{"formula": "GdF3", "sg": "P63/mmc", "xc": "PBE0-1/3", "largest spin moment on one atom [μB]": 6.855}
{"formula": "monoclinic As2Te3", "case": "[001], [010] shear strain component = +3%", "experiment": "unstrained As2Te3 (C2/m): band gap 1.0 eV (298 K)", "xc": "SCAN+rVV10", "computed smallest direct gap [eV]": 0.520}
{"formula": "trigonal Ga3Se2S", "sg": "P3m1, trigonal", "case": "+1.5% equibiaxial strain in (0001)", "xc": "PBEsol+D3(BJ)", "volume [Å³ per atom]": 22.7}
{"formula": "InBiTe2", "sg": "C2/c", "xc": "DFT-HSE06", "density of states within about 0.2 eV of the Fermi level [states/eV per atom]": 0.254}
{"formula": "SnTe2", "sg": "P-3m1", "xc": "DFT-PBEsol", "lattice constant a [Å]": 4.279, "lattice constant c [Å]": 5.704, "density [g/cm³]": 6.865, "mean distance to the nearest neighbour [Å]": 3.030}
{"formula": "orthorhombic Co5Mn3", "sg": "Pmm2, orthorhombic", "case": "+1.5% equibiaxial strain in (001)", "xc": "PET-OMat-S (machine-learned potential)", "volume [Å³ per atom]": 10.7}
{"formula": "CuAu-ordered In0.5Ga0.5P", "case": "-1.2% equibiaxial strain in (001)", "xc": "DFT (LDA)", "hole mass (harmonic mean over directions) [m_e]": 0.147}
{"formula": "In3Al3As4Sb2", "sg": "Cm", "xc": "DFT-PBEsol", "formation energy [eV per atom]": -0.20}
{"formula": "Na2CoS2", "sg": "Ibam", "xc": "DFT-HSE06", "remark": "doubtful: it relaxed to a cell whose proportions differ from the given one's by over 8%", "volume [Å³ per atom]": 21.1}
{"formula": "rhombohedral GaIn6As6Sb", "sg": "R3m, rhombohedral", "case": "+1.2% equibiaxial strain in (0001)", "xc": "DFT-r2SCAN", "lattice constant a [Å]": 4.375, "lattice constant c [Å]": 73.83, "density [g/cm³]": 5.414, "mean distance to the nearest neighbour [Å]": 2.642, "shortest distance from In to its first shell of neighbours [Å]": 2.633, "longest distance from In to its first shell of neighbours [Å]": 2.759}
{"formula": "orthorhombic CuLiS", "sg": "Pnma, orthorhombic", "xc": "DFT-PBEsol", "formation energy [eV per atom]": -0.71}
{"formula": "tetragonal RuMnGdGe2", "sg": "I-4m2, tetragonal", "case": "+3% equibiaxial strain in (001)", "xc": "DFT-PBEsol", "magnetic moment [μB per atom]": 0.89}
{"formula": "Cd2SnGeAs4", "sg": "Ama2", "xc": "AM05", "density of states within about 0.4 eV of the Fermi level [states/eV per atom]": 0.207}
{"formula": "Hf2Pt2GaBi", "sg": "P-4m2", "xc": "PET-OMat-S+D3(BJ) (machine-learned potential)", "remark": "without LO-TO splitting", "highest zone-center phonon [cm⁻¹]": 191}
{"formula": "hexagonal In4AuPd7", "sg": "P-6m2, hexagonal", "xc": "DFT-r2SCAN", "formation energy [eV per atom]": -0.49}
{"formula": "tetragonal Ga2Fe5Si", "sg": "I4/mmm, tetragonal", "xc": "TASK", "magnetic moment [μB per atom]": 1.47}
{"formula": "PbSi3", "sg": "Pmmn", "xc": "DFT-r2SCAN", "volume [Å³ per atom]": 24.3}
{"formula": "In4Ga2P3As3", "sg": "P-4m2", "xc": "TPSSh", "volume [Å³ per atom]": 25.4}
{"formula": "Co2Ag3Ru3", "sg": "Amm2", "xc": "DFT-PBEsol", "volume [Å³ per atom]": 13.8}
{"formula": "orthorhombic RhW", "sg": "Pmma, orthorhombic", "xc": "DFT-PBEsol", "formation energy [eV per atom]": -0.20}
{"formula": "rhombohedral COS", "sg": "R3m, rhombohedral", "experiment": "COS (R3m): highest zone-centre phonon 2004 cm⁻¹ (film, 65 K, infrared transmission at normal incidence)", "xc": "rev-vdW-DF2", "remark": "without LO-TO splitting", "highest zone-center phonon [cm⁻¹]": 1999}
{"formula": "TaNi6Cd", "sg": "P4/mmm", "xc": "PET-OMat-S (machine-learned potential)", "formation energy [eV per atom]": -0.17}
{"formula": "cubic SnCrSrBaO6", "sg": "F-43m, cubic", "xc": "LAK", "density of states within about 0.2 eV of the Fermi level [states/eV per atom]": 0.494, "spin polarisation near the Fermi level [%]": 100, "largest spin moment on one atom [μB]": 2.186}
{"formula": "tetragonal Cu3Zr5", "sg": "P4/mmm, tetragonal", "xc": "MACE-MPA-0 (machine-learned potential)", "shear modulus (Hill average) [GPa]": 38.43, "Young's modulus (Hill average) [GPa]": 102.7, "elastic constant C11 [GPa]": 151.1, "elastic constant C12 [GPa]": 72.20, "elastic constant C13 [GPa]": 92.37, "elastic constant C33 [GPa]": 126.4}